HSE run on InBiTe2 in R3m finished: calculated smallest valence-to-conduction band gap at the same k-point = 0.544 eV, reciprocal of the direction-averaged inverse hole effective mass = 0.186 mₑ
HSE run on SnOsNbLi in #216 finished: calculated smallest valence-to-conduction band gap at the same k-point = 1.893 eV, reciprocal of the direction-averaged inverse hole effective mass = 0.445 mₑ
HSE run on Ca2Au9Sn in C2/m finished: N(E) within ~0.4 eV of EF = 0.297 states/eV per atom
r²SCAN run on LaInAl in Pnma, neutral In vacancy, 24-atom cell finished: average outward displacement of the defect's nearest neighbors = 0.095 Å, max. displacement of host atoms = 0.428 Å
r²SCAN run on Ca₂GeP₂(100) surface in #36, 5.7 Å film finished: surface formation energy = 0.81 J m-2
r2SCAN+rVV10 run on Co₂B (dicobalt boride) in #140 finished: N(E) within ~0.4 eV of EF = 0.652 states/eV per atom, degree of spin polarisation around EF = -60.30 %, largest on-site spin moment = 1.444 μ_B; vs lab value: ordered moment 0.764 μB (for Co, saturation magnetization)
HSE run on Ca₂Al₂O₅ (dicalcium aluminate) in #46, Ti_Al defect (4-fold site), 1 in 8 (remark: doubtful) finished: calculated largest energy gap near the Fermi level = 2.664 eV
HSE run on AgCu₃Pt₈ in #115 (remark: doubtful: it includes the strain energy of another functional's geometry) finished: formation energy referenced to the Fd-3m phases of Pt₂Ag and Pt₂Cu = 2.537 meV atom⁻¹
PBEsol+D3(BJ) run on ZnCd₄S₅ in #82 finished: E_f = -0.71 eV per atom
GGA-PBEsol run on VMgO₃ in #63 finished: shear modulus (VRH average) = 34.61 GPa, Hill Young's modulus EH = 94.40 GPa, largest on-site spin moment = 0.754 μ_B, Poisson's ratio (Hill) = 0.364, longitudinal acoustic velocity (polycrystalline average) = 7.400 km/s, polycrystalline shear wave velocity = 3.423 km/s
GGA-PBEsol run on RhIr₂(100) surface in #139, 4.0 Å film (remark: doubtful) finished: N(E) within ~0.2 eV of EF = 1.892 states/eV per atom
r²SCAN run on CoPt2Cu2 in R3m, (11-20) surface, 6.7 Å film finished: surface formation energy = 1.94 J m-2
MGGAC run on Ce₂Li₃C₄O₁₂F in #194 finished: net spin moment = 0.09 μB/atom
GGA-PBEsol run on AlRuCrHf in #216, Mo_Cr defect, 1 in 8 finished: substitution energy = 0.73 eV
GGA-PBEsol run on PbGe₂Br₆, neutral Va_Br defect (next to 3 Ge) in a sheet, 27-atom cell finished: work function = 4.66 eV
r²SCAN run on AgCa₂(100) surface in #139, 5.5 Å film finished: calculated band gap = 0.00 eV
PET-MAD-S 1.6 (machine-learned potential) run on LaCuO3 in R-3c, Zr substituting for Cu, 1 in 8 finished: substitution energy = -7.86 eV
r²SCAN run on Mn₂La₂CGe₂ in #12, neutral Mn_Ge defect, 28-atom cell finished: average outward displacement of the defect's nearest neighbors = -0.086 Å, max. displacement of host atoms = 0.323 Å
r²SCAN run on Bi₃Yb₄ in #220, neutral Cᵢ defect, 28-atom cell, Yb-rich (remark: doubtful) finished: E_f = 3.01 eV
v2-sregTM run on Rh (rhodium metal) finished: N(E) within ~0.4 eV of EF = 1.414 states/eV per atom
GAM run on SrB₂C₂(101) surface in #140, 8.9 Å film finished: surface formation energy = 1.09 J m-2
HSE run on HfCoGe in P4/nmm, Si substituting for Ge, 1 in 8 finished: N(E) within ~0.4 eV of EF = 0.442 states/eV per atom
GGA-PBEsol run on AgCrTi₂ in #123 finished: elastic tensor component C33 = 153.9 GPa, elastic tensor component C44 = 33.95 GPa, Poisson's ratio (Hill) = 0.382
SevenNet-l3i5 (machine-learned potential) run on Ga₃Fe₅ in #65 finished: cell volume per atom = 12.5 Å3/atom
r²SCAN run on GaInZn₄La₂ in #25 finished: cell volume per atom = 21.4 Å3/atom
GGA-PBEsol run on Hf₂CSe MAX phase finished: N(E) within ~0.2 eV of EF = 0.166 states/eV per atom, shear modulus (VRH average) = 124.2 GPa, Hill Young's modulus EH = 301.0 GPa, elastic tensor component C11 = 314.0 GPa, elastic tensor component C12 = 85.78 GPa, elastic tensor component C13 = 109.5 GPa
HSE run on NiCeSb₂(100) surface in #129, 13.0 Å film finished: work function = 4.02 eV
MACE-MPA-0 (machine-learned potential) run on ZnCuRhHf in #216 finished: lowest ω_opt(Γ) (< 0 if imaginary) = 114.9 cm⁻¹
HSEsol run on ThAsS(100) surface in #129, 7.9 Å film (remark: doubtful: this k-mesh is coarse for a metal) finished: ionization potential = 4.68 eV
GGA-PBEsol run on wurtzite boron phosphide, Mn_B defect, 1 in 36 finished: net spin magnetization integrated over the cell = 4 μ_B, largest on-site spin moment = 2.879 μ_B
LDA run on AgZrHf in #123 finished: N(E) within ~0.2 eV of EF = 0.537 states/eV per atom
HSE run on hexagonal gallium phosphide, Br_P defect, 1 in 18 (remark: doubtful: it includes the strain energy of another functional's geometry) finished: substitution energy = 2.95 eV